Crystal; Symmetry; Case; Functional; Result; lab value
HfRu5Cu2; P-6m2; -; r2SCAN meta-GGA; energy of formation 0.01 eV per atom; -
orthorhombic Mn₂C(210); No. 58; -; r2SCAN meta-GGA; surface energy 2.08 J/m²; -
Hf2TeO6; P21/c; -; r²SCAN+rVV10; volume 12.5 Å³ per atom; -
Li2VMo3N6; P63/mcm; (0001) surface; r2SCAN meta-GGA; surface energy 1.94 J/m²; -
cubic CdCoTb₄(331); No. 216; spin-unpolarized; r2SCAN meta-GGA; surface energy 1.18 J/m²; -
cubic barium aluminum niobate (Ba₂AlNbO₆); No. 225; -; r2SCAN meta-GGA; volume 12.7 Å³ per atom; -
tetragonal PIO₄; No. 82; -; r2SCAN meta-GGA; energy of formation -1.34 eV per atom; -
tetragonal Au₂KAs; No. 122; -; HSE06 hybrid DFT; theoretical least direct gap 1.09 eV; -
B13As3; P1; -; a learned potential, on a structure that the potential relaxed and DFT didn't; "volume by a learned potential, on a structure that it relaxed and DFT didn't 9.91 Å³ per atom; formation energy by a learned potential, on a structure that it relaxed and DFT didn't -0.083 eV per atom; energy above rivals by a learned potential, on a structure that it relaxed and DFT didn't 117 meV per atom"; -
rhombohedral RhZnLa₂Se₆; No. 166; -; r²SCAN+rVV10; volume 25.4 Å³ per atom; -
triclinic La₂Sr₃As₄; No. 1; -; r2SCAN meta-GGA; energy of formation -1.50 eV per atom; -
trigonal Ca₃Ba₂O₅; No. 143; -; r2SCAN meta-GGA; "density 4.57 g/cm³; energy above competing phases 75 meV/atom; cohesive energy 5.41 eV/atom"; -
triclinic HfCuO₃; No. 2; -; r2SCAN meta-GGA; energy of formation -2.48 eV per atom; -
cubic PtCo₇; No. 225; -; r2SCAN meta-GGA; "density 10.90 g/cm³; energy above competing phases 49 meV/atom; cohesive energy 4.85 eV/atom; states at Fermi level 0.81 per eV per atom"; -
orthorhombic Fe₄AgF₁₄; No. 58; -; r²SCAN+U; "largest altermagnetic splitting 0.29 eV; mean altermagnetic splitting 0.107 eV; lead of the best altermagnetic order over the best other 7.9 meV per magnetic atom"; -
PrPtPb; F-43m; -; DFT (PBEsol); "density 11.35 g/cm³; energy above competing phases 100 meV/atom; states at Fermi level 2.26 per eV per atom"; -
trigonal Mn₂SrP₂; No. 164; -; r²SCAN+rVV10; net moment 0.00 μB per atom; -
ThHf2Fe9; P63/mmc; -; r2SCAN meta-GGA; "largest atomic moment 2.68 μB; magnetisation 1.22 T; size of the spin polarisation at Fermi level 23 %; lead of parallel spins over the best other order 78 meV per magnetic atom"; -
orthorhombic Ti₃O₄; No. 47; -; r²SCAN+U; volume 10.8 Å³ per atom; -
monoclinic HfCdMgLi₂O₅; No. 8; -; r2SCAN meta-GGA; "shear modulus 70 GPa; Young's modulus 178 GPa"; -
monoclinic Fe₂O₅As; No. 15; -; HSE06 hybrid DFT; "largest atomic moment 3.99 μB; magnetisation 0.00 T"; -
orthorhombic titanium sesquioxide (Ti₂O₃); No. 70; -; r²SCAN+U; volume 11.1 Å³ per atom; Ti2O3 (R-3c): volume = 10.44 Å³/atom (diffraction)
AgNi2N4F5; I4/mmm; -; r²SCAN+rVV10; "largest atomic moment 1.66 μB; magnetisation 0.00 T; lead of parallel spins over the best other order -138 meV per magnetic atom"; -
orthorhombic TaAg₂SbO₆; No. 74; -; the RPA on the volume (on r²SCAN's orbitals); volume by the RPA 13.85 Å³ per atom; -
monoclinic HfPdBi₂O₆; No. 14; -; r²SCAN+rVV10; "density 9.28 g/cm³; energy above competing phases 52 meV/atom; cohesive energy 5.24 eV/atom"; -
YCuMgO3; P21/c; -; r2SCAN meta-GGA; theoretical least direct gap 2.71 eV; -
orthorhombic Pb₄PdCs₃; No. 59; -; r2SCAN meta-GGA; "shear modulus 5 GPa; Young's modulus 13 GPa"; -
orthorhombic FeLa₂Si₄; No. 38; double counting: fixed, kelvin: 600; PBEsol+DMFT at 600 K with a fixed double counting; magnetic ions' share of the states at the poorer edge of the gap by DMFT, taken as 0 if there is no gap or a wide band sets it 0.00 %; -
cubic ZnFeZr₂; No. 225; -; r2SCAN meta-GGA; net moment 0.08 μB per atom; -
Cu5GaO4; P1; -; r2SCAN meta-GGA; net moment 0.00 μB per atom; -
triclinic Ir₂CaO₅; No. 2; -; r2SCAN meta-GGA; volume 13.2 Å³ per atom; -
monoclinic OsSr₃LiO₆; No. 15; -; HSE06 hybrid DFT; theoretical least direct gap 2.85 eV; -